DFT results

rhombohedral PtS2 (R-3m, No. 166), at 4 GPa; SevenNet-l3i5+D3(BJ) (machine-learned potential); V/N: 19.7 A^3/atom; vs experiment: PtS2 (P-3m1) at ambient pressure: volume 18.26 Å³/atom (diffraction)
tetragonal MgCoGa (P4/nmm, No. 129); HSE06; V/N: 15.9 A^3/atom
Ti4InO3 (P63/mmc); MACE-MPA-0 (machine-learned potential); V/N: 12.0 A^3/atom
orthorhombic PbCu3Te2Se2 (Fmm2, No. 42); PBEsol; V/N: 25.0 A^3/atom
SnSi3O8 (Immm), -1.5% uniaxial strain along [100]; PBEsol; V/N: 8.9 A^3/atom
orthorhombic CeFeGe2 (Cmcm, No. 63); LDA; V/N: 17.3 A^3/atom
trigonal MgPbSnTe3 (P3m1, No. 156), -1.5% uniaxial strain along [0001]; PBEsol; V/N: 30.1 A^3/atom
rhombohedral Bi8Te3 (R-3m, No. 166), -0.5% biaxial strain in the (0001) plane; mBEEF; V/N: 34.4 A^3/atom
tetragonal Co2Pt4AuCu (P4mm, No. 99), +3% biaxial strain in the (110) plane; r2SCAN; V/N: 14.4 A^3/atom
tetragonal Hf2GeSiO8 (P-4m2, No. 115); WC; V/N: 11.9 A^3/atom
ZrTa3Ge2 (Fmm2); PBEsol; V/N: 17.2 A^3/atom
D022 NbPd3 (I4/mmm), at 2 GPa; AM05; V/N: 14.8 A^3/atom; vs experiment: NbPd3 (I4/mmm) at ambient pressure: volume 14.90 Å³/atom (diffraction)